trigonal Co8H (space group P-3m1, no. 164)
functional: r2SCAN meta-GGA
average volume per atom: 9.7 Å3/atom

monoclinic PdMnDy2O6 (space group P21/c, no. 14)
functional: r2SCAN+U
average volume per atom: 11.4 Å3/atom

tetragonal CrGaMgO4 (space group P4122, no. 91)
functional: r2SCAN+U
average volume per atom: 10.1 Å3/atom

monoclinic GaScO3 (space group C2/m, no. 12)
functional: PBE0
average volume per atom: 11.8 Å3/atom

hexagonal Pd6CaSb4 (space group P-6m2, no. 187)
functional: r2SCAN meta-GGA
average volume per atom: 19.6 Å3/atom

Y5Ge3C (space group P63/mcm)
functional: r2SCAN meta-GGA
average volume per atom: 22.6 Å3/atom

orthorhombic KZnPO4 (potassium zinc phosphate) (space group Pna21, no. 33)
functional: r2SCAN meta-GGA
average volume per atom: 14.5 Å3/atom
measured: volume = 15.30 Å³/atom (diffraction)

Th2N2Te (space group I4/mmm)
functional: r2SCAN meta-GGA
average volume per atom: 22.2 Å3/atom
measured: volume = 21.81 Å³/atom (diffraction)

orthorhombic NiTi2Si2 (space group Immm, no. 71)
functional: r2SCAN meta-GGA
average volume per atom: 13.8 Å3/atom

monoclinic Hg5Ni2Dy4 (space group P2/m, no. 10)
functional: r2SCAN+rVV10
average volume per atom: 21.9 Å3/atom

orthorhombic AlZn7PrNa (space group Pmm2, no. 25)
functional: r2SCAN meta-GGA
average volume per atom: 18.8 Å3/atom

cubic ordered CdSe0.875S0.125 (space group F-43m, no. 216)
functional: HSE06 hybrid DFT
average volume per atom: 28.5 Å3/atom

hexagonal Ru3Ta (space group P-6m2, no. 187)
functional: r2SCAN meta-GGA
average volume per atom: 14.6 Å3/atom

La3GaSe6 (space group Cmc21)
functional: r2SCAN+rVV10
average volume per atom: 29.2 Å3/atom

cubic GaCu2Sr (space group Fm-3m, no. 225)
functional: r2SCAN meta-GGA
average volume per atom: 18.8 Å3/atom
measured: GaCu2Sr (R-3m): volume = 20.96 Å³/atom (diffraction)

Cd2Zn (space group Fm-3m)
functional: r2SCAN meta-GGA
average volume per atom: 21.4 Å3/atom

orthorhombic AlLa3Se6 (space group Cmc21, no. 36)
functional: r2SCANh
average volume per atom: 29.6 Å3/atom

rhombohedral Mg8Dy3 (space group R-3m, no. 166)
functional: r2SCAN meta-GGA
average volume per atom: 24.6 Å3/atom

tetragonal Al7Co2Fe2 (space group I4/mmm, no. 139)
functional: r2SCAN meta-GGA
average volume per atom: 12.3 Å3/atom

NaLuGeO4 (space group Pnma)
functional: r2SCAN0
average volume per atom: 13.2 Å3/atom

hexagonal AuSb (space group P63/mmc, no. 194)
functional: r2SCAN meta-GGA
average volume per atom: 23.7 Å3/atom

CdZn3Se4 (space group I-42m)
functional: r2SCAN meta-GGA
average volume per atom: 24.1 Å3/atom

monoclinic W3Ca2O8 (space group Cm, no. 8)
functional: r2SCAN+U
average volume per atom: 12.6 Å3/atom

Pr2Ni3Ge5 (space group Ibam)
functional: r2SCAN meta-GGA
average volume per atom: 17.3 Å3/atom

Sr(OH)I (space group Pnma)
functional: r2SCAN meta-GGA
average volume per atom: 22.4 Å3/atom

Au3InBi2 (space group Cmcm)
functional: r2SCAN+rVV10
average volume per atom: 24.2 Å3/atom

triclinic Co4K10O9 (space group P1, no. 1)
functional: r2SCAN+U
average volume per atom: 19.1 Å3/atom

tetragonal ZrBa6O8 (space group I4/mmm, no. 139)
functional: r2SCAN meta-GGA
average volume per atom: 19.6 Å3/atom

monoclinic TiCaGeO5 (space group C2/c, no. 15)
functional: r2SCAN meta-GGA
average volume per atom: 12.1 Å3/atom

orthorhombic IrScGe (space group Pnma, no. 62)
functional: r2SCAN meta-GGA
average volume per atom: 16.7 Å3/atom

tetragonal In4Sb3Se (space group I-42m, no. 121)
functional: r2SCAN+rVV10
average volume per atom: 34.5 Å3/atom

ullmannite-type PdSbSe
functional: DFT (PBEsol)
average volume per atom: 21.0 Å3/atom
measured: volume = 21.08 Å³/atom (diffraction)